The point defect Fe<sub>Al</sub> (5-fold site) in andalusite (Al<sub>2</sub>SiO<sub>5</sub>) (1/16 substitution) was studied in r²SCAN+rVV10, where its total spin magnetic moment of the cell equals 5 μ_B and its highest spin magnetic moment among all atomic sites equals 3.959 μ_B.
A neutral Ti vacancy in Ti4MoAl3 in P4/mmm (32-atom cell) was studied in HSE06, where its average DOS within approximately ±0.4 eV of the Fermi level equals 0.430 states/eV per atom.
The point defect Zn<sub>Ag</sub> in triclinic Ag<sub>2</sub>HgSe<sub>2</sub> in P-1 (1/14 substitution) was studied in r2SCAN, where its lattice parameter a equals 4.340 angstrom, its b-axis length equals 4.375 angstrom, its length of lattice vector c equals 6.776 angstrom, its average distance from the dopant site to its 2 nearest neighbors equals 2.321 angstrom and its volumetric strain based on volume per atom equals -1.454 %.
tetragonal aluminum monoxide (AlO) in I4/mmm was studied in B3PW91, where its calculated energy band gap equals 4.14 eV.
rhombohedral AuSb in R-3m was studied in r2SCAN, where its volume per atom equals 23.5 Å^3/atom.
The (100) surface plane of tetragonal Y<sub>5</sub>AsSb<sub>4</sub> in I4/mmm (4.3 Å thick) was studied in r2SCAN, where its nearest-neighbor distance averaged over all atoms equals 2.917 angstrom, its distance between the top and bottom atomic planes of the slab equals 2.958 angstrom and its shortest nearest-neighbor distance equals 2.754 angstrom.
As measured, CdSe (P63mc) has a volume of 28.05 Å³/atom (diffraction). Within PBEsol, zinc-blende CdSe in F-43m is found to have a volume per atom of 28.1 Å^3/atom.
Hf8Zr2C7N in P1 (close pair) was studied in r2SCAN (remark: doubtful), where its E(pair) − E(isolated defects) equals 0.054 eV.
Within PBEsol, the point defect V<sub>Sn</sub><sup>0</sup> in tetragonal Ru<sub>2</sub>InSn in P4/mmm (32 atoms per supercell) is found to have an average DOS within approximately ±0.4 eV of the Fermi level of 0.930 states/eV per atom.
Within WC, tetragonal ZrPbO<sub>4</sub> in I4<sub>1</sub>/a is found to have an electron effective mass of 0.39 mₑ.
FeCu2Co2Pt4 in Cm was studied in MACE-MPA-0 (machine-learned potential), where its E<sub>f</sub> equals -0.09 eV atom⁻¹.
Within r2SCAN, neutral antisite vanadium on the Ta sublattice (next to 1 Hf, 3 Ta and 12 V) in trigonal HfTa<sub>3</sub>V<sub>8</sub> in P3m1 (36 atoms per supercell) is found to have an average DOS within approximately ±0.4 eV of the Fermi level of 1.231 states/eV per atom.